InGa2BP4 (R3m) (on the lattice of InGa2BAs4) was studied in HSE06 hybrid DFT, where its computed band gap equals 0.66 eV.

ordered HgS0.5Se0.5 (Pmn21, No. 31) was studied in DFT (PBEsol), where its isotropic shear modulus μ (Hill approximation) equals 14.91 GPa, its E_VRH equals 41.05 GPa, its Poisson's ratio (Voigt–Reuss–Hill average) equals 0.377, its polycrystalline longitudinal elastic wave velocity v_l equals 3.095 km/s, its polycrystalline transverse sound velocity equals 1.377 km/s and its Debye temperature from elastic constants equals 154.1 K.

VK2Br3F (Immm, No. 71) was studied in DFT (PBEsol) (remark: not the ground state), where its electronic DOS in a window of about ±0.2 eV centered on the Fermi energy equals 0.345 states/eV per atom, its spin polarisation of the electronic states near the Fermi level equals 100 %, its isotropic shear modulus μ (Hill approximation) equals 10.34 GPa, its E_VRH equals 27.72 GPa, its maximum local spin moment equals 2.285 μ_B and its Poisson's ratio (Voigt–Reuss–Hill average) equals 0.340.

Within HSE06 hybrid DFT, RuPbTeO6 (P312, No. 149) (at p = 2.5 GPa) is found to have a computed band gap of 1.73 eV.

Within r2SCAN meta-GGA, CrB-type CoY (remark: without LO-TO splitting) is found to have an ω_max(Γ) of 274 cm⁻¹.

NbCsO3 (P4mm, No. 99) was studied in DFT (PBEsol) (remark: without LO-TO splitting), where its ω_max(Γ) equals 852 cm⁻¹.

Within DFT (PBEsol), Ba3LaO4 (I4/mmm) is found to have a formation energy per atom of -2.67 eV per atom.

NaY2AgSe4 (P2/m) (-3% uniaxial strain along [010]) was studied in rev-vdW-DF2, where its computed band gap equals 1.31 eV.

Zn2Ni3CoSc6 (I4mm, No. 107) (biaxially strained by +0.8% in the (001) plane) was studied in MACE-MPA-0 (machine-learned potential), where its strain energy E_s equals 1.042 meV per atom and its mean in-plane stress σ_∥ (positive = tensile) equals 1.240 GPa.

Zn3BeSeTe3 (Cm, No. 8) was studied in DFT (PBEsol), where its B_0 equals 55 GPa.

Within MACE-MPA-0 (machine-learned potential), Pb2SnSe2Te (P3m1) is found to have a wavenumber of the lowest-lying optical phonon at the Brillouin zone centre (negative if imaginary) of 39.85 cm⁻¹.

Within r2SCAN meta-GGA, MoLuN3 (Ama2, No. 40) is found to have an electron band mass of 1.04 m0.

Within SOGGA, ordered Mg0.75Cd0.25 (Fm-3m, No. 225) is found to have an electronic DOS in a window of about ±0.2 eV centered on the Fermi energy of 0.385 states/eV per atom and an average electron speed at the Fermi level of 11.12 10⁵ m/s.

Ir2TaZr (Pm, No. 6) was studied in r2SCAN meta-GGA, where its formation energy per atom equals -0.79 eV per atom.

RuBaP (P4/nmm, No. 129) was studied in PBEsol+DMFT, where its highest long-lived on-site d-electron moment in the paramagnetic (PM) phase equals 0.044 μ_B, its maximum short-time (τ = 0) d-shell moment equals 1.425 μ_B and its quasiparticle mass enhancement equals 1.042.

CdZn2Se3 (Cmc21, No. 36) was studied in LDA (VWN) (remark: doubtful: it includes the strain energy of another functional's geometry), where its energy of mixing ΔE_mix (reference states: CdSe and ZnSe, both in space group P63mc) equals 1.842 meV per atom.

Within HSE06 hybrid DFT, Zn3HgSe2Te2 (P3m1, No. 156) (under uniaxial strain of +3% in the [11-20] direction) is found to have a computed band gap of 0.49 eV.

CsIrS2 (R-3m) was studied in SOGGA, where its static dielectric constant κ equals 12.9.

Within TM, β-WB (under uniaxial strain of +1% in the [001] direction) is found to have an average volume per atom of 10.4 Å³/atom. In experiments on unstrained WB (I41/amd), the volume is 10.27 Å³/atom (diffraction).

Pt5IrNb2 (I4/mmm, No. 139) (under uniaxial strain of -2% in the [100] direction) was studied in PET-OMat-S (machine-learned potential), where its wavenumber of the lowest-lying optical phonon at the Brillouin zone centre (negative if imaginary) equals 61.10 cm⁻¹.

SnAl2ZnN4 (Pm, No. 6) was studied in r2SCAN meta-GGA, where its average volume per atom equals 11.9 Å³/atom.

Na8Se3O (Pm-3m, No. 221) was studied in DFT (PBEsol), where its average volume per atom equals 22.8 Å³/atom.

GaP (Pa-3, No. 205) was studied in GFN1-xTB (tight binding), where its average volume per atom equals 21.0 Å³/atom. As measured, GaP (F-43m) has a volume of 20.24 Å³/atom (diffraction).

Within B1WC, AlGa2N3 (P3m1, No. 156) (at p = 5 GPa) is found to have a computed E_g (direct) of 3.713 eV. In the lab, AlGa2N3 (alloy, P63mc) shows a band gap of 4.09 eV (film, photoluminescence peak).